Task: estimate the PBE result for FeCo2Se4 [C2/m].
Answer: magnetic moment per atom 0.3 Bohr magnetons per atom

Task: estimate the PBE result for the (110) surface of Fe2PtNi [Pmmm] (4.3 Å film).
Answer: magnetic moment per atom 1.7 Bohr magnetons per atom

Q: What does PBE give for rhombohedral iron palladium [R-3m]?
A: The magnetic moment per atom is 1.6 Bohr magnetons per atom.
As measured, Fe0.5Pd0.5 (alloy, Fm-3m) has a saturation moment per atom of 1.604 μB.

Task: estimate the LDA result for Sc2MnS3 [Immm] (remark: not the ground state).
Answer: magnetic moment per atom 0.7 Bohr magnetons per atom

Task: estimate the PBEsol result for the (001) surface of tetragonal Mn2As [P4/nmm] (19.0 Å film).
Answer: magnetic moment per atom 1.7 Bohr magnetons per atom

Q: What does r2SCAN+rVV10 give for orthorhombic vanadium tantalum oxide VTaO4 [Pmn21]?
A: The magnetic moment per atom is 0.3 Bohr magnetons per atom.

Q: What does PBEsol give for the (111) Cu3Au-type MnPt3 surface (film thickness 4.5 Å)?
A: The magnetic moment per atom is 1.1 Bohr magnetons per atom.

Task: estimate the PBE result for rhombohedral NiFe intermetallic [R-3m].
Answer: magnetic moment per atom 1.6 Bohr magnetons per atom
Measurements on NiFe (alloy, Fm-3m) find a saturation moment per atom of 1.64 μB (magnetic induction).

Task: estimate the HSE06 result for tetragonal potassium sodium manganese chloride K4Na2MnCl8 [I4/mmm].
Answer: magnetic moment per atom 0.3 Bohr magnetons per atom

Q: What does r²SCAN give for the (001) orthorhombic molybdenum iron boride MoFe2B4 surface [Immm] (film thickness 18.8 Å)?
A: The magnetic moment per atom is 0.4 Bohr magnetons per atom.

Task: estimate the LDA+U result for a two-dimensional (2D) nanosheet of orthorhombic chromium(III) oxychloride [Pmmn] (1 layer thick).
Answer: magnetic moment per atom 1.0 Bohr magnetons per atom

Task: estimate the LDA (VWN) result for trigonal iron thiogallate [P-3m1].
Answer: magnetic moment per atom 0.5 Bohr magnetons per atom

Q: What does PBEsol give for the (11-20) surface plane of hexagonal CoAg intermetallic [P-6m2] (film thickness 6.7 Å)?
A: The magnetic moment per atom is 0.8 Bohr magnetons per atom.

Task: estimate the PBE result for the (100) surface plane of monoclinic PtNi3 intermetallic [C2/m] (film thickness 4.2 Å).
Answer: magnetic moment per atom 0.7 Bohr magnetons per atom

Q: What does PBEsol give for the (10-10) surface plane of trigonal RhCo2 intermetallic [P-3m1] (film thickness 11.3 Å)?
A: The magnetic moment per atom is 1.4 Bohr magnetons per atom.

Task: estimate the LDA (VWN) result for a two-dimensional (2D) nanosheet of rhombohedral nickel bromide [R-3m] (3 ML).
Answer: magnetic moment per atom 0.7 Bohr magnetons per atom

Task: estimate the r²SCAN result for LaCoNi4 [Cmmm].
Answer: magnetic moment per atom 0.5 Bohr magnetons per atom

Q: What does BLYP give for tetragonal NbFeZn2 intermetallic [P4/mmm]?
A: The magnetic moment per atom is 0.6 Bohr magnetons per atom.

Task: estimate the rev-vdW-DF2 result for a sheet of 1T-CrTe2 [P-3m1] (2 layers).
Answer: magnetic moment per atom 0.8 Bohr magnetons per atom

Task: estimate the rev-vdW-DF2 result for a sheet of MnTiSe3 [R3m] (1 layer) (remark: not the ground state).
Answer: magnetic moment per atom 0.9 Bohr magnetons per atom

Task: estimate the PBEsol result for the (110) surface of Al2MnCu [P4/mmm] (7.9 Å film).
Answer: magnetic moment per atom 0.6 Bohr magnetons per atom

Task: estimate the PBE result for Y6FeCu3 [P-6].
Answer: magnetic moment per atom 0.0 Bohr magnetons per atom

Task: estimate the vdW-DF-cx result for the (11-20) rhombohedral AgCrSeTe surface [R3m] (film thickness 8.6 Å).
Answer: magnetic moment per atom 0.8 Bohr magnetons per atom

Task: estimate the LDA result for a two-dimensional (2D) nanosheet of trigonal vanadium platinum selenide VPt3Se8 [P-3m1] (1 layer thick).
Answer: magnetic moment per atom 0.1 Bohr magnetons per atom

Q: What does PBEsol give for the (0001) trigonal europium cadmium arsenide EuCd2As2 surface [P-3m1] (film thickness 21.8 Å)?
A: The magnetic moment per atom is 1.4 Bohr magnetons per atom.

Q: What does r²SCAN give for the (001) B20 manganese monosilicide surface [P213] (film thickness 6.7 Å)?
A: The magnetic moment per atom is 1.1 Bohr magnetons per atom.

Task: estimate the PBEsol result for the (100) tetragonal cesium manganese phosphide CsMnP surface [P4/nmm] (film thickness 5.7 Å).
Answer: magnetic moment per atom 0.8 Bohr magnetons per atom

Task: estimate the PBE+D3(BJ) result for a sheet of HfVSe4 [P2/m] (2 layers).
Answer: magnetic moment per atom 0.2 Bohr magnetons per atom

Task: estimate the BLYP result for orthorhombic ordered V2CoNiSi1.5Ge0.5 [Fmm2].
Answer: magnetic moment per atom 0.2 Bohr magnetons per atom

Q: What does PBE give for trigonal titanium chromium sulfide TiCrS2 [P-3m1]?
A: The magnetic moment per atom is 0.8 Bohr magnetons per atom.

Q: What does r²SCAN give for the (110) surface plane of tetragonal Mn2CoPd intermetallic [P4/mmm] (film thickness 4.1 Å)?
A: The magnetic moment per atom is 2.5 Bohr magnetons per atom.

Q: What does r²SCAN give for orthorhombic sodium manganese chloride Na2MnCl4 [Pbam]?
A: The magnetic moment per atom is 0.7 Bohr magnetons per atom.